compound  symmetry  case  theory  remark  result  experiment
RbEuS2  R-3m  (0001) surface  r²SCAN  -  surface energy 0.49 J/m2  -
LuMnF6  I4/mmm  -  r2SCAN+U  -  formation energy -3.52 eV/atom  -
Zr2SnSe6  #162  -  r2SCAN+rVV10  -  density 5.46 g/cm³; energy above competing phases 60 meV/atom; cohesive energy 4.65 eV/atom  -
Cd3BeTe4  Cmc21  -  a photovoltaic cell's simulation (drift-diffusion, with HSE06's gap and AMSET on r2SCAN's bands)  -  cell efficiency under the lamp 28.7 %; fill factor under the lamp 78 %; short-circuit current per watt under the lamp 419 mA/W; open-circuit voltage under the lamp 0.87 V  -
La2CuTi2O8  #65  -  HSE06  -  net magnetic moment 0.00 μB/atom  -
Sb2SiTe5  P-3  -  r2SCAN+rVV10  -  net magnetic moment 0.00 μB/atom  -
RuVF6  #2  -  r2SCAN+U  -  density 4.47 g/cm³; energy above competing phases 11 meV/atom  -
BaNiInO4  #143  -  r2SCAN+U  the magnetic order is undecided  net magnetic moment 0.14 μB/atom  -
AcS2  #127  -  r²SCAN  -  volume 25.6 Å³/atom  -
CrN  F-43m  -  r²SCAN  -  bulk modulus 222 GPa  CrN (Pnma): bulk modulus 243 GPa (zero-pressure modulus from compression)
LiAgGeO2  #1  -  r²SCAN  -  density 6.46 g/cm³; energy above competing phases 46 meV/atom; cohesive energy 4.31 eV/atom; states at Fermi level 0.07 per eV per atom  -
Rb2TlBi2F10  #47  -  r²SCAN  -  net magnetic moment 0.00 μB/atom  -
Fe7V3O16  #1  -  r2SCAN+U  the magnetic order is undecided  largest atomic moment 3.91 μB; magnetisation 0.29 T; lead of parallel spins over the best other order -78 meV per magnetic atom  -
Bi2WTe5  #166  -  r2SCAN+rVV10  -  formation energy -0.02 eV/atom  -
Hg2ZnF6  #64  -  r²SCAN  -  net magnetic moment 0.00 μB/atom  -
Ti3VMn2C  F-43m  -  r²SCAN  -  volume 13.6 Å³/atom  -
Ba5CAs2  #1  -  r²SCAN  -  volume 39.9 Å³/atom  -
Al7O2F17  #5  -  r²SCAN  -  net magnetic moment 0.00 μB/atom  -
Ag4MoO4  #13  no spin  r²SCAN  -  density 7.82 g/cm³; cohesive energy 4.16 eV/atom; states at Fermi level 0.082 per eV per atom  -
ZnWN2  P3m1  (10-15) surface  r²SCAN  may be polar  surface energy 2.12 J/m2  -
PtAlCrSe4  P2/m  -  r2SCAN+rVV10  the magnetic order is undecided  largest atomic moment 2.98 μB; magnetisation 0.00 T; size of the spin polarisation at Fermi level 0.00 %; lead of parallel spins over the best other order -1 meV per magnetic atom  -
V5Pd4Au6  #12  -  r²SCAN  -  bulk modulus 145 GPa  -
Ni2Pd5Se4  #18  -  r²SCAN  the magnetic order is undecided  largest atomic moment 0.27 μB; magnetisation 0.04 T; size of the spin polarisation at Fermi level 33 %; lead of parallel spins over the best other order 0.5 meV per magnetic atom  -
FeRu  #221  no spin  r²SCAN  -  formation energy 0.81 eV/atom  -
LuNiGa2S5  #156  -  rev-vdW-DF2  -  volume 20.5 Å³/atom  -
CuGa2Si2N5  Pna21  -  r²SCAN  -  calculated least direct gap 1.97 eV  -
Mg2NbN3  #9  (10-1)-oriented surface  r²SCAN  -  surface energy 1.27 J/m2  -
Ti5Co5Sn2C3  #139  (001)-oriented surface  r²SCAN  -  surface energy 2.21 J/m2  -
BaHfWO6  P-1  -  r²SCAN  -  volume 14.9 Å³/atom  -
Sc4Zr5S9  #187  (10-10)-oriented surface  r2SCAN+rVV10  -  surface energy 1.51 J/m2  -
CsAuCd2  #160  (01-15)-oriented surface  r²SCAN  -  surface energy 0.38 J/m2  -
TcO3  #221  -  r²SCAN  -  net magnetic moment 0.00 μB/atom  -